Simulation summary

According to rev-vdW-DF2, GeSnTe2 (#8) has an atomic volume of 30.0 Å³ per atom.
According to r²SCAN+U, calcium chromite (#63) has an atomic volume of 10.3 Å³ per atom. Experiment gives CaCr2O4 (Pmmn) a volume of 11.79 Å³/atom (diffraction).
According to r2SCAN, Fe2MnGa (R-3m) has an atomic volume of 12.8 Å³ per atom.
At the r²SCAN+rVV10 level, CHf2N4 (#71) shows an atomic volume of 14.6 Å³ per atom.
According to r2SCAN, La2O3Se2V2 (#139) has an atomic volume of 17.2 Å³ per atom.
At the r²SCAN+rVV10 level, NiSeTa3 (#26) shows an atomic volume of 15.6 Å³ per atom.
According to PBE, GaIn2Mg (#129) has an atomic volume of 23.6 Å³ per atom.
At the r2SCAN level, copper thiogallate (#33) shows an atomic volume of 18.6 Å³ per atom. Experiment gives CuGaS2 (I-42d) a volume of 18.75 Å³/atom (diffraction).